1. B20 AlPt: DFT-r2SCAN unit-cell edge length a 4.878 Å, ρ 12.70 g cm⁻³, ⟨d_NN⟩ 2.603 Å [expt.: a = 4.866 Å (FeSi type), density 12.8 g/cm³ (X-ray)]
2. Pd₅Ti₃ in #123, +3% biaxial strain in the (001) plane: DFT-r2SCAN out-of-plane strain normal to (001) -2.509 %
3. Al₂CuKSe₄ in #82: DFT-PBEsol stiffness matrix element C13 40.61 GPa, stiffness matrix element C33 32.07 GPa, stiffness matrix element C44 10.37 GPa, VRH Poisson's ratio 0.423, polycrystalline longitudinal elastic wave velocity v_l 3.431 km/s, v_t (polycrystal) 1.250 km/s
4. NiAs-type TiAs in #194, at 2 GPa: DFT (LDA) density of electronic states g(E) within roughly 0.2 eV on either side of the Fermi level 0.768 states/eV per atom, ⟨v_F⟩ 3.154 10⁵ m/s
5. ZnCuSr₂ in #160: DFT-HSE06 softest optical mode frequency at q = 0 (negative if unstable) 64.95 cm⁻¹
6. delta-Al3Ni2 in P-3m1: DFT-r2SCAN unit-cell edge length a 4.006 Å, lattice parameter c 4.863 Å, ρ 4.873 g cm⁻³, ⟨d_NN⟩ 2.420 Å [expt.: a = 4.036, c = 4.896 Å, density 4.9 g/cm³]
7. PtTiY in #129: DFT-HSE06 atomic volume 21.5 Å³ per atom
8. Zn₂HgTe₃ in #156: PET-OMat-S (machine-learned potential) softest optical mode frequency at q = 0 (negative if unstable) 25.28 cm⁻¹
9. Ca2Cu3Sb in R-3m: MACE-MPA-0 (machine-learned potential) (remark: doubtful: it relaxed to a cell whose proportions differ from the given one's by over 8%) G_VRH 19.48 GPa, E_VRH 51.23 GPa, stiffness matrix element C11 103.6 GPa, stiffness matrix element C12 37.69 GPa, stiffness matrix element C13 42.36 GPa, stiffness matrix element C33 38.49 GPa
10. rocksalt MgTe, at 2 GPa: DFT-r2SCAN atomic volume 25.3 Å³ per atom [expt.: MgTe (P63mc) at ambient pressure: volume 33.00 Å³/atom (diffraction)]
11. Ga3P2As in I-4m2, -1% biaxial strain in the (001) plane: DFT-HSE06 atomic volume 20.9 Å³ per atom
12. MnFr₂I₅Cl in #107: LAK (remark: doubtful: it includes the strain energy of another functional's geometry) E_form -1.30 eV per atom
13. CoFe₂Ge in #123: PET-OMat-S (machine-learned potential) atomic volume 11.8 Å³ per atom
14. SnMgN₂ in #122, +2% uniaxial strain along [100]: DFT-r2SCAN theoretical minimum direct band gap 1.458 eV [expt.: unstrained SnMgN2 (alloy, Fm-3m): band gap 2.3 eV]
15. SrNaSb in #216: DFT-PBEsol (remark: doubtful) hole effective mass m_h* harmonically averaged over directions 3.435 m₀
16. AgYS₂ in #10: rMS-RPBEl atomic volume 23.9 Å³ per atom
17. Co4As3PSeS3 in R3: DFT-PBEsol B_0 160 GPa
18. Zn₃AuPt₂ in #123, at 1.5 GPa: DFT-r2SCAN softest optical mode frequency at q = 0 (negative if unstable) 44.61 cm⁻¹
19. zincblende ZnS in #216, -2% biaxial strain in the (111) plane: HSE06+BSE n at 589 nm including e–h interaction 2.592 [expt.: unstrained ZnS (sphalerite, F-43m): refractive index 2.37 (at 589 nm, mineral)]
20. LaAlTe2 in Pm, -3.6% uniaxial strain along [001], other dimensions held: DFT-HSE06 ⟨d_NN⟩ 2.829 Å, smallest first-neighbour distance of aluminum 2.638 Å, maximum first-shell bond length around aluminum 2.820 Å
21. Pd₃Cu₃V₂ in #21: DFT-HSE06 (remark: not the ground state; doubtful) E_form -0.30 eV per atom
22. cubic AlAs: DFT (LDA) atomic volume 22.6 Å³ per atom [expt.: volume 22.67 Å³/atom (diffraction)]
23. TiMo2AlC2 in P63/mmc: DFT-PBEsol (remark: without LO-TO splitting) highest Γ-point phonon frequency 726 cm⁻¹ [expt.: highest zone-centre phonon 704.2 cm⁻¹ (powder, Raman)]
24. SnSi3 in Cm: vdW-DF3-opt2 E_form 0.11 eV per atom